Calculated properties

r2SCAN run on tetragonal RbTlI2 in No. 141 finished: magnetic moment = 0.00 μB/atom
PBE run on spinel CuV2S4 finished: magnetic moment = 0.00 μB/atom
r2SCAN run on tetragonal KLi2BAs2 in No. 139 finished: magnetic moment = 0.00 μB/atom
r2SCAN run on hexagonal Cs2Rh3Hg3Pb4 in No. 191 finished: magnetic moment = 0.00 μB/atom
HSEsol run on orthorhombic Cs2Cu2SnS4 in No. 21 finished: magnetic moment = 0.00 μB/atom
r2SCAN+U run on cubic NiMnF6 in No. 201 finished: magnetic moment = 0.62 μB/atom [measured: NiMnF6 (phase not stated): saturation moment per atom = 0.569 μB (4.2 K)]
PBE run on orthorhombic YF3 in No. 63 finished: magnetic moment = 0.00 μB/atom
r2SCAN run on Mn2Cr4TeSe7 in R3m finished: magnetic moment = 1.57 μB/atom
PBE0 run on RaHfF6 in Fm-3m finished: magnetic moment = 0.00 μB/atom
PBE run on cubic Rb2LaIO6 in No. 225 finished: magnetic moment = 0.00 μB/atom
r2SCAN+U run on Cr2VO6 in C2/m finished: magnetic moment = 0.56 μB/atom
r2SCAN+rVV10 run on tetragonal BeSiSe3 in No. 136 finished: magnetic moment = 0.00 μB/atom
PBE run on tetragonal Cs3VO4 in No. 121 finished: magnetic moment = 0.00 μB/atom
r2SCAN run on Bi4FeSe4 in P-3m1 finished: magnetic moment = 0.00 μB/atom
r2SCAN run on tetragonal ScSn2 in No. 141 finished: magnetic moment = 0.00 μB/atom
HSE06 run on tetragonal Cs2CuF6 in No. 139 finished: magnetic moment = 0.11 μB/atom
r2SCAN run on cubic NaScO2 in No. 227 finished: magnetic moment = 0.00 μB/atom
r2SCAN run on C14 HfAl2 finished: magnetic moment = 0.00 μB/atom
r2SCAN+U run on orthorhombic MnO(OH) in No. 31 finished: magnetic moment = 0.00 μB/atom
r2SCAN run on cubic CuNi2O4 in No. 227 finished: magnetic moment = 0.14 μB/atom
r2SCAN+rVV10 run on Rb4Cu4Br7Cl4 in P4/mmm finished: magnetic moment = 0.00 μB/atom
PBE run on TmBr3 in R-3 (remark: 4f moments left out) finished: magnetic moment = 0.00 μB/atom
PBE run on tetragonal ordered Rb0.5Li0.5EuF3 in No. 129 finished: magnetic moment = 1.40 μB/atom
PBE run on hexagonal MnOs in No. 194 finished: magnetic moment = 0.00 μB/atom
r2SCAN run on HfRuP in P-62m finished: magnetic moment = 0.00 μB/atom
r2SCAN+U run on double perovskite Sr2CoFeO6 in Fm-3m finished: magnetic moment = 0.70 μB/atom [measured: SrFe0.5Co0.5O3 (alloy, Pm-3m): saturation moment per atom = 0.6 μB]
r2SCAN run on cubic TlRa2SbO6 in No. 225 finished: magnetic moment = 0.00 μB/atom
r2SCAN run on orthorhombic FeAlO2(OH)2 in No. 43 finished: magnetic moment = 0.00 μB/atom
r2SCAN+rVV10 run on NbS2 in P-6m2 finished: magnetic moment = 0.27 μB/atom
r2SCAN run on tetragonal LaMgBi in No. 139 finished: magnetic moment = 0.00 μB/atom
r2SCAN run on Hf3CoRh2As3 in P3m1 finished: magnetic moment = 0.00 μB/atom
r2SCAN run on orthorhombic Rb2Sr(O2)2 in No. 70 finished: magnetic moment = 0.00 μB/atom